Q: What does r2SCAN+rVV10 give for InSb (P4/nmm)?
A: The calculated band gap Eg is 0.00 eV.
Experimentally, InSb (zincblende, F-43m) has a band gap of 0.17 eV (300 K).

Task: estimate the r²SCAN result for MgZnO2 (Pmmn) (-1.5% biaxial strain in the (100) plane).
Answer: calculated band gap Eg 3.17 eV
When MgZnO2 (alloy, P63mc) is measured, the band gap is 4.5 eV (film).

Task: estimate the HSE12s result for AlB3N3As (Pm).
Answer: calculated band gap Eg 0.00 eV

Q: What does rVV10 give for Rb2PbCd2Se4 (C2/m) (+2% uniaxial strain along [010])?
A: The calculated band gap Eg is 1.03 eV.

Task: estimate the GGA-PBEsol result for ordered SrRu2Si0.5Ge1.5 (Amm2) (remark: doubtful: it relaxed to a cell whose proportions differ from the given one's by over 8%).
Answer: calculated band gap Eg 0.00 eV

Task: estimate the HSE result for Ti2In (Cmcm) ((001)-plane biaxial strain: -2.25%, cell clamped out of plane).
Answer: calculated band gap Eg 0.00 eV

Task: estimate the DFT-LDA result for Nb2CSeTe (Cm).
Answer: calculated band gap Eg 0.00 eV

Task: estimate the PBEsol0+SOC result for CdHg2ZnS4 (I-42m).
Answer: calculated band gap Eg 1.99 eV

Q: What does HSE give for K2HfF4BrCl (Cm) (at 1.5 GPa)?
A: The calculated band gap Eg is 6.69 eV.

Q: What does mBEEF give for RbMgTeI (P3m1)?
A: The calculated band gap Eg is 3.32 eV.

Q: What does optB86b-vdW give for Sr2SnS3 (C2/c)?
A: The calculated band gap Eg is 2.05 eV.

Task: estimate the HSE result for beta-GaN ([110], [001] shear strain component = +3%).
Answer: calculated band gap Eg 2.89 eV
In experiments on unstrained GaN (zincblende, F-43m), the band gap is 3.28 eV.

Task: estimate the HISS result for BaLa2ZnSe5 (I4/mcm).
Answer: calculated band gap Eg 1.97 eV

Q: What does GGA-PBEsol give for Cu3SbS4 (P-43m) (uniaxial strain ∥ [111]: -2.4%)?
A: The calculated band gap Eg is 0.00 eV.
Experimentally, unstrained Cu3SbS4 (famatinite, I-42m) has a band gap of 0.74 eV (298 K).

Task: estimate the r²SCAN result for Zn2PN3 (Cmc2_1).
Answer: calculated band gap Eg 3.12 eV
When Zn2PN3 (Cmc21) is measured, the band gap is 4.2 eV (powder, N K-edge X-ray emission and absorption spectroscopy).

Task: estimate the HSE result for B3PAsSb (Cm) (uniaxial strain ∥ [100]: +0.8%).
Answer: calculated band gap Eg 1.26 eV